## orthorhombic SrO₄Br₂ (Ccce, No. 68), with the lattice vectors of SrO₄Cl₂
N12-SX results
calculated smallest direct gap: 3.525 eV

## monoclinic Be₂Si₂BiSb₃ (C2, No. 5)
PBEsol results
remark: doubtful: the gap is so narrow that the bands may be inverted
average electron effective mass: 0.30 m_0

## orthorhombic Ag₂GeSiTe₄ (Fmm2, No. 42)
revTPSS results
average DOS within approximately ±0.2 eV of the Fermi level: 0.038 states/eV per atom

## tetragonal BaVO₂H (P4/mmm, No. 123)
HSE06 results
min. optical phonon freq. at Γ (imag. as negative): 161.0 1/cm

## tetragonal MnZnGa (P4/nmm, No. 129)
HISS results
calculated band gap Eg: 0.00 eV

## orthorhombic BaZnGe (Cmcm, No. 63)
r²SCAN results
atomic volume: 27.6 Å³/atom
observed: BaZnGe (P63/mmc): volume 27.68 Å³/atom (diffraction)

## tetragonal Rb₂Li₂OBr₂ (I4/mmm, No. 139)
vdW-DF2 results
remark: doubtful
direction-averaged hole mass mh (harmonic mean): 6.115 m_0

## monoclinic CaGaH₅ (P2₁, No. 4), (001) biaxial strain, ε = +1%
r²SCAN results
d_max from H to its first coordination shell: 2.568 angstrom
lattice strain perpendicular to the (001) planes: -0.780 %

## tetragonal LaAg₂Si₂ (I4/mmm, No. 139)
r²SCAN results
average DOS within approximately ±0.2 eV of the Fermi level: 0.247 states/eV per atom

## cubic KBaSb (F4̄3m, No. 216)
PBEsol results
B0: 21 GPa

## tetragonal Zn₂AuCu (P4/mmm, No. 123), with the lattice vectors of Pt₂AuCu
rev-vdW-DF2 results
average DOS within approximately ±0.2 eV of the Fermi level: 0.281 states/eV per atom
mean carrier speed at the Fermi energy: 9.553 10⁵ m/s

## cubic Ti₆IrBi (Pm3̄, No. 200), (001) biaxial strain, ε = +1.5%
HSE06 results
remark: without LO-TO splitting
highest-frequency Γ mode without LO–TO splitting: 341 1/cm

## cubic Li₂O (lithia) (Fm3̄m, No. 225), ε_[111] = +3%, uniaxial
PET-OMat-S (machine-learned potential) results
atomic volume: 8.4 Å³/atom
observed: unstrained Li2O (Fm-3m): volume 8.19 Å³/atom (diffraction)

## rhombohedral BaHgS₂ (R3̄m, No. 166)
RS-DDH results
calculated smallest direct gap: 4.717 eV

## MgPt2Ni (Cmmm)
r2SCAN+rVV10 results
atomic volume: 14.0 Å³/atom

## tetragonal Sr₄SnTe₅ (I4/mmm, No. 139)
WC results
atomic volume: 35.4 Å³/atom

## rhombohedral Ga₂In₃N₅ (R3m, No. 160)
PBEsol results
formation energy from the elements: -0.15 eV/atom

## orthorhombic Ba₂Au₄ZnGaIn₂ (C222, No. 21)
r²SCAN results
atomic volume: 24.7 Å³/atom

## rhombohedral Ga₃AlAs₂Sb₂ (R3m, No. 160)
PBEsol results
min. optical phonon freq. at Γ (imag. as negative): 38.31 1/cm

## monoclinic Al₂Se₂ClBr (Cm, No. 8)
PBEsol+D3(BJ)-ATM results
formation energy from the elements: -1.08 eV/atom

## rhombohedral BaSr₂Al₃Sn₃H₃ (R3, No. 146)
rSCAN results
remark: doubtful: it includes the strain energy of another functional's geometry
formation energy from the elements: -0.56 eV/atom

## tetragonal Y₄SbS₃ (I4/mmm, No. 139)
HSE12s results
calculated band gap Eg: 0.00 eV

## monoclinic IrCuAl₄ (C2/m, No. 12)
optB88-vdW results
atomic volume: 14.6 Å³/atom

## Al4GaN5 (Immm), -1.2% biaxial strain in the (001) plane
HLE16 results
orientationally averaged electronic relative permittivity εr,∞: 5.188
directionally averaged long-wavelength refractive index: 2.278

## VSiSb (P4/nmm)
r²SCAN results
product of resistivity and electron mean free path along the c direction: 71.08 10⁻¹⁶ Ω m²

## orthorhombic Cu₃NbS₂Te₂ (Cmm2, No. 35)
MS-PBEl results
remark: doubtful: it includes the strain energy of another functional's geometry
formation energy from the elements: -0.42 eV/atom

## Be2Zn3S2Se3 (R3m)
PBEsol results
direction-averaged hole mass mh (harmonic mean): 0.356 m_0

## triclinic Cu₂GaAlSe₃S (P1, No. 1)
r²SCAN results
atomic volume: 20.9 Å³/atom

## rhombohedral Ba₂CuO₂F (R3̄m, No. 166)
HSE06 results
min. optical phonon freq. at Γ (imag. as negative): 43.39 1/cm

## orthorhombic ScAu₄In (Cmmm, No. 65)
r2SCAN+SOC results
average DOS within approximately ±0.2 eV of the Fermi level: 0.327 states/eV per atom

## HfV3S6 (R-3)
HSE03 results
average electron effective mass: 1.25 m_0

## cubic Ni₄Al₃In₅ (P4̄3m, No. 215)
HISS results
remark: doubtful
average DOS within approximately ±0.4 eV of the Fermi level: 0.299 states/eV per atom